* Tl2SnS3 [C2/m, no. 12]: HSE06, corrected for spin-orbit coupling calculated least direct gap 1.68 eV [lab value: band gap = 1.44 eV (monoclinic)]
* YAuGe [P6_3mc, no. 186]: r2SCAN longitudinal speed of sound 4.19 km/s
* monoclinic potassium hexafluoroyttrate: HSEsol calculated band gap 8.7 eV
* monoclinic copper(II) oxide: revPBE+D3 (remark: the same as without the splitting, since it is a metal in revPBE+D3) highest phonon at Γ with LO-TO splitting 528 cm⁻¹
* Ni3Sn-type lanthanum trialuminide: revPBE+D3 lattice constant a 6.551 Å, lattice constant c 4.549 Å [lab value: a = 6.662, c = 4.609 Å (hexagonal, Mg3Cd type)]
* chalcopyrite ZnSnP2 [I-42d]: r2SCAN volume 23 Å³ per atom
* inverse Heusler Fe2CoGa: revPBE volume 12 Å³ per atom [lab value: Fe2CoGa (Fm-3m): volume = 11.99 Å³/atom (diffraction)]
* LaAgSb2 [P4/nmm, no. 129]: HSE06+D3 energy of formation -0.9 eV per atom
* RhPb [P6/mmm, no. 191]: PBEsol volume 21 Å³ per atom [lab value: volume = 20.61 Å³/atom (diffraction)]
* alpha-germanium monotelluride [R3m, no. 160]: vdW-DF2 volume 34 Å³ per atom [lab value: GeTe (Fm-3m): volume = 27.27 Å³/atom (diffraction)]
* dolerophanite (copper(II) oxysulfate): MS2 energy of formation -1.0 eV per atom [lab value: formation enthalpy = -223.8 kcal/mol (single crystal, 298 K)]
* K2PdSe10 [Pbam]: RPBE (remark: it relaxed far from the starting structure) energy of formation -0.4 eV per atom